First-principles data

1. RbCaAs (space group P4/nmm): HSE06+D3 atomic volume 32.7 Å³/atom
2. Ni2Th (space group No. 65), non-spin-polarized: r2SCAN atomic volume 18.1 Å³/atom [experimental value: Ni2Th (P6/mmm): volume 17.50 Å³/atom (diffraction)]
3. AlV2O4 (space group Fd-3m): r2SCAN (remark: the magnetic order is undecided) net magnetic moment μ 0.00 μ_B/atom
4. Cd2SeS (space group No. 166): r²SCAN+rVV10 ΔHf -0.70 eV/atom
5. W2Se3S (space group Pnma): r2SCAN net magnetic moment μ 0.00 μ_B/atom
6. titanium dioxide (space group No. 60): r2SCAN bulk modulus B0 222 GPa [experimental value: TiO2 (rutile, P42/mnm): bulk modulus 215.5 GPa (adiabatic, ultrasonic)]
7. La4SbO4Cl2 (space group No. 139): r²SCAN+rVV10 crystallographic density Dx 5.86 g cm⁻³, energy above the convex hull of competing phases 7 meV atom⁻¹, crystal binding energy relative to isolated atoms 6.38 eV/atom, electronic density of states at the Fermi level N(EF) 0.08 per eV per atom
8. (0001)-oriented Sn5Ta4Ti8C8 surface (space group No. 187): r2SCAN work function 5.03 eV
9. Pb13Pd4Ca3 (space group No. 223): r2SCAN lowest Γ-point optical vibrational wavenumber -9 cm-1, maximum zone-center phonon frequency without the nonanalytic correction 144 cm-1
10. TaHf4ScSi4 (space group No. 128): r2SCAN shear modulus G 110 GPa, elastic modulus 267 GPa
11. Cu2Zr2Mg (space group No. 127): PBEsol atomic volume 17.6 Å³/atom
12. Zr4Ge3Si5 (space group No. 38): r2SCAN atomic volume 17.3 Å³/atom
13. Na2Si2Se5 (space group No. 63): r²SCAN+rVV10 shear modulus G 7 GPa, elastic modulus 19 GPa
14. Ta2HfC3 (space group No. 12): r2SCAN calculated electronic band gap 0.00 eV
15. cobalt(III) oxide (space group No. 70): r²SCAN+U crystallographic density Dx 6.00 g cm⁻³ [experimental value: Co2O3 (phase not stated): density 5.18 g/cm³ (given as specific gravity)]
16. CrCsSe (space group No. 129): r²SCAN+rVV10 ΔHf -0.76 eV/atom
17. Bi4W18Nb4K3 (space group No. 123): r²SCAN+rVV10 crystallographic density Dx 11.31 g cm⁻³, energy above the convex hull of competing phases 155 meV atom⁻¹, crystal binding energy relative to isolated atoms 6.58 eV/atom, electronic density of states at the Fermi level N(EF) 0.75 per eV per atom
18. Ag3PSe4 (space group No. 31), neutral Ag monovacancy, silver chemical potential at its upper limit: r2SCAN formation energy 0.47 eV
19. Na15CuMo8O32 (space group R-3m): r2SCAN bulk modulus B0 62 GPa
20. ZnCdGe2O6 (space group No. 15): r2SCAN net magnetic moment μ 0.00 μ_B/atom
21. T′-lanthanum cuprate: a learned potential, at 300 K with vibrations, on a structure that the potential relaxed and DFT didn't volume at 300 K from a machine-learned potential including vibrational effects 14.32 Å³/atom [experimental value: La2CuO4 (Cmce): volume 13.63 Å³/atom (diffraction)]
22. CuThCsPo3 (space group No. 63): r²SCAN+rVV10 atomic volume 38.0 Å³/atom
23. Pt8Ba2Rb (space group No. 160): r2SCAN shear modulus G 52 GPa, elastic modulus 135 GPa
24. (210)-oriented dicobalt silicide surface (space group No. 62): r2SCAN work function 4.81 eV
25. cubic perovskite lanthanum aluminate: r2SCAN crystallographic density Dx 6.54 g cm⁻³, crystal binding energy relative to isolated atoms 6.82 eV/atom [experimental value: LaAlO3 (rhombohedral perovskite, R-3c): density 6.51 g/cm³]
26. Hf2PS2 (space group No. 166): r²SCAN+rVV10 ΔHf -1.63 eV/atom
27. In2Y3RbSe6 (space group No. 2): DD-r²SCANH with spin-orbit coupling calculated electronic band gap 2.05 eV
28. Ni12GaTe20Cl3 (space group P-3m1): r²SCAN+rVV10 atomic volume 23.6 Å³/atom
29. ThMnNi4 (space group Cmmm): r2SCAN net magnetic moment μ 0.77 μ_B/atom
30. Hf2Pb3O10 (space group No. 29): r2SCAN ΔHf -2.08 eV/atom
31. Rh17Nb4Te4 (space group No. 21): r2SCAN net magnetic moment μ 0.00 μ_B/atom
32. AlYGeTe (space group No. 164): r2SCAN crystallographic density Dx 4.83 g cm⁻³, energy above the convex hull of competing phases 72 meV atom⁻¹, crystal binding energy relative to isolated atoms 4.31 eV/atom, electronic density of states at the Fermi level N(EF) 0.18 per eV per atom